DFT results

Cd3SeTe2 (C222, no. 21), -1.5% (100) biaxial strain; r2SCAN; a-axis length: 4.604 Å; b-axis length: 7.498 Å; lattice parameter c: 10.11 Å; mass per unit volume: 6.388 g/cm³; mean nearest-neighbour distance: 2.769 Å; minimum first-shell distance around Se: 2.708 Å
In3GaO6 (R3); PBE; a-axis length: 5.441 Å; lattice parameter c: 14.41 Å; mass per unit volume: 6.880 g/cm³; mean nearest-neighbour distance: 2.073 Å
PtPdTe2Se2 (Pm, no. 6), 1.5 GPa; PBE; a-axis length: 4.992 Å; b-axis length: 3.940 Å; lattice parameter c: 6.831 Å; mass per unit volume: 8.832 g/cm³; mean nearest-neighbour distance: 2.610 Å; minimum first-shell distance around Se: 2.573 Å
intermetallic ReMn2Cu3Al6 (C2/m, no. 12), +4.5% [001] uniaxial strain; PBE; a-axis length: 12.06 Å; b-axis length: 4.020 Å; lattice parameter c: 7.961 Å; mass per unit volume: 6.527 g/cm³; mean nearest-neighbour distance: 2.600 Å; minimum first-shell distance around Mn: 2.585 Å
FeNi3B2 (Fmm2), +3% uniaxial strain along [010]; PBEsol (remark: not the ground state); a-axis length: 4.126 Å; b-axis length: 7.241 Å; lattice parameter c: 6.950 Å; mass per unit volume: 8.109 g/cm³; mean nearest-neighbour distance: 2.111 Å; minimum first-shell distance around B: 2.063 Å
Ge3Si3C2 (P3m1); PBEsol; a-axis length: 3.351 Å; lattice parameter c: 12.40 Å; mass per unit volume: 4.491 g/cm³; mean nearest-neighbour distance: 2.091 Å
SiGeC4N8 (P-43m, no. 215); PBE; a-axis length: 6.793 Å; mass per unit volume: 1.382 g/cm³; mean nearest-neighbour distance: 1.284 Å
intermetallic HfOs (Pm-3m, no. 221); PBEsol; a-axis length: 3.221 Å; mass per unit volume: 18.33 g/cm³; mean nearest-neighbour distance: 2.789 Å; vs observed: a = 3.239 Å (diffraction)
YScIn2N4 (yttrium scandium indium nitride) (Pm, no. 6), -1.5% (001) biaxial strain; r2SCAN; a-axis length: 5.645 Å; b-axis length: 3.289 Å; lattice parameter c: 11.00 Å; mass per unit volume: 6.915 g/cm³; mean nearest-neighbour distance: 2.300 Å; minimum first-shell distance around In: 2.281 Å
MnNiP2S6 (C2, no. 5), +1.2% (001) biaxial strain; rev-vdW-DF2; a-axis length: 5.954 Å; b-axis length: 10.32 Å; lattice parameter c: 6.589 Å; mass per unit volume: 3.160 g/cm³; mean nearest-neighbour distance: 2.144 Å; minimum first-shell distance around S: 2.053 Å
ordered Ge0.25Si0.75 (P3m1, no. 156), +1.2% (0001) biaxial strain; PBEsol; a-axis length: 3.908 Å; lattice parameter c: 6.353 Å; mass per unit volume: 3.100 g/cm³; mean nearest-neighbour distance: 2.378 Å; minimum first-shell distance around Si: 2.366 Å; longest Si bond length in the first coordination shell: 2.415 Å
Ba2Zr2Ni3O8 (barium zirconium nickel oxide) (I4/mmm, no. 139); PBEsol; a-axis length: 3.819 Å; lattice parameter c: 27.90 Å; mass per unit volume: 6.214 g/cm³; mean nearest-neighbour distance: 2.088 Å
TaNbTiN3 (tantalum niobium titanium nitride) (P-6m2, no. 187), -1% [11-20] uniaxial strain; PBE; a-axis length: 2.967 Å; lattice parameter c: 16.36 Å; mass per unit volume: 9.751 g/cm³; mean nearest-neighbour distance: 2.172 Å; minimum first-shell distance around Ta: 2.173 Å; longest Ta bond length in the first coordination shell: 2.217 Å
CuAl2-type Zr2Ni, -0.8% (001) biaxial strain; PBE; a-axis length: 6.450 Å; lattice parameter c: 5.287 Å; mass per unit volume: 7.283 g/cm³; mean nearest-neighbour distance: 2.715 Å; minimum first-shell distance around Ni: 2.643 Å; longest Ni bond length in the first coordination shell: 2.751 Å; vs observed: unstrained Zr2Ni (I4/mcm): density 7.234 g/cm³ (single crystal, 293 K); unstrained Zr2Ni (CuAl2 type, I4/mcm): a = 6.47, c = 5.24 Å (X-ray diffraction)
PbTe (P63/mmc), -1.5% biaxial strain in the (0001) plane; PBE; a-axis length: 4.501 Å; lattice parameter c: 8.069 Å; mass per unit volume: 7.853 g/cm³; mean nearest-neighbour distance: 3.290 Å; minimum first-shell distance around Pb: 3.290 Å; longest Pb bond length in the first coordination shell: 3.290 Å; vs observed: unstrained PbTe (Fm-3m): density 8.16 g/cm³ (given as specific gravity)
Sn2HfS6 (P-3m1), -3% biaxial strain in the (0001) plane; r²SCAN+D3(BJ); a-axis length: 3.536 Å; lattice parameter c: 18.06 Å; mass per unit volume: 5.165 g/cm³; mean nearest-neighbour distance: 2.529 Å; minimum first-shell distance around Hf: 2.516 Å; longest Hf bond length in the first coordination shell: 2.516 Å